Simulation summary

HSE06 predicts that monoclinic copper mercury indium sulfide (Cu₂HgIn₂S₅) (Cm, #8) has a computed energy band gap of 0.80 eV.
r2SCAN+rVV10 gives Cu2InTe3 (Cc) a bulk modulus B_0 of 56 GPa.
r2SCAN gives the (101) surface of tetragonal sodium cadmium tin sulfide (Na₂CdSnS₄) (I-4, #82) (remark: may be polar) a surface energy per unit area of 0.41 J/m2.
r2SCAN+rVV10 gives the (100) surface of tetragonal titanium niobium nitride (TiNbN₂) (P4/mmm, #123) a surface energy per unit area of 2.28 J/m2.
r2SCAN+rVV10 gives tetragonal yttrium nickel boride (YNiB₄) (I4/mmm, #139) a net magnetic moment μ of 0.00 μB per atom.
DD-r2SCANH with spin-orbit coupling predicts that monoclinic KAsSe₂ (Cc, #9) has a minimum direct energy gap less the fundamental gap with the dielectric-dependent hybrid DD-r²SCANH of 0.13 eV.
r2SCAN+rVV10 predicts that orthorhombic Ca₃Pd₄Bi₈ intermetallic (Pbam, #55) has a formation energy from the elements of -0.56 eV/atom.
r2SCAN gives the (010) surface of orthorhombic lanthanum gallium telluride (LaGaTe₂) (Pmc2₁, #26) an electron work function of 4.25 eV.
r2SCAN+rVV10 predicts that trigonal ordered Mg₀.₈Cd₀.₂Se (P3m1, #156) has a shear modulus G of 16 GPa and a Young's modulus (Y) of 44 GPa.
r2SCAN+rVV10 predicts that the (001) surface of CsI2 (I4/mmm) has a surface energy per unit area of 0.13 J/m2.
In experiments on MgTiO3 (R-3), the volume is 10.25 Å³/atom (diffraction). r2SCAN+rVV10 gives geikielite (MgTiO₃) a volume of 10.2 Å3/atom.
r2SCAN gives monoclinic zinc molybdenum oxide (Zn₁₅MoO₁₆) (Cm, #8) a volume of 12.1 Å3/atom.